Computed values

At the MACE-MPA-0 (machine-learned potential) level, PbGeO₃ (R32) shows a shear modulus (Hill average) of 36.46 GPa, a Young's modulus (Hill average) of 99.74 GPa, an elastic constant C11 of 177.2 GPa, an elastic constant C12 of 111.3 GPa, an elastic constant C13 of 90.77 GPa and an elastic constant C33 of 191.3 GPa.
According to LDA, CoAgAl₂ (P4/mmm) (-1.2% biaxial strain in the (001) plane) has a volume of 13.2 Å³ per atom.
At the LDA level, Ga₈Te₃Se₃S₂ (P3m1) (remark: doubtful: it includes the strain energy of another functional's geometry) shows an energy of formation of -0.44 eV per atom.
According to r2SCAN, Pb₃SnTi₂O₉ (Pmm2) (remark: doubtful) has a hole mass (harmonic mean over directions) of 0.578 m_e.
At the revTPSS level, InGaPBi (Pmm2) (on the lattice of InAlPBi) (remark: doubtful) shows a density of states within about 0.2 eV of the Fermi level of 0.115 states/eV per atom.
According to PBEsol, pyrochlore Y₂Ru₂O₇ has a density of states within about 0.4 eV of the Fermi level of 0.641 states/eV per atom, a spin polarisation near the Fermi level of -13.83 % and a largest spin moment on one atom of 0.266 μB. Experimentally, it has an ordered moment of 1.36 μB (cubic pyrochlore, for Ru, neutron powder diffraction).
At the HSE06@PBE level, NaLiTa2O6 (R3) (-3% biaxial strain in the (10-10) plane, other dimensions held) shows a calculated smallest direct gap of 5.364 eV.
According to PBE0@PBE, Ge₂SSe (R3̄m) (remark: doubtful: the step to a band edge, which was taken from another method's bands, may not hold here) has a calculated band gap of 0.00 eV. In experiments on Ge2SSe (alloy, Pnma), the band gap is 1.38 eV (polarised absorption and photoreflectance).
According to PBEsol, BeSeO₄ (I4̄) has a shear modulus (Hill average) of 25.75 GPa, a Young's modulus (Hill average) of 59.97 GPa, an elastic constant C11 of 68.30 GPa, an elastic constant C12 of -11.45 GPa and an elastic constant C13 of 25.37 GPa.
At the PBE+D3 level, wurtzite AlSb (P6₃mc) shows an elastic Debye temperature of 283.1 K. Experiment gives AlSb (zincblende, F-43m) a Debye temperature of 292 K (300 K).
At the optB88-vdW level, delafossite LuAgO2 (R-3m) (remark: doubtful: the cell isn't fully relaxed; without LO-TO splitting) shows a top optical phonon of 588 cm⁻¹.
According to PET-OMAD-S (machine-learned potential), Sn4AlInN2 (P-6m2) has a volume of 19.3 Å³ per atom.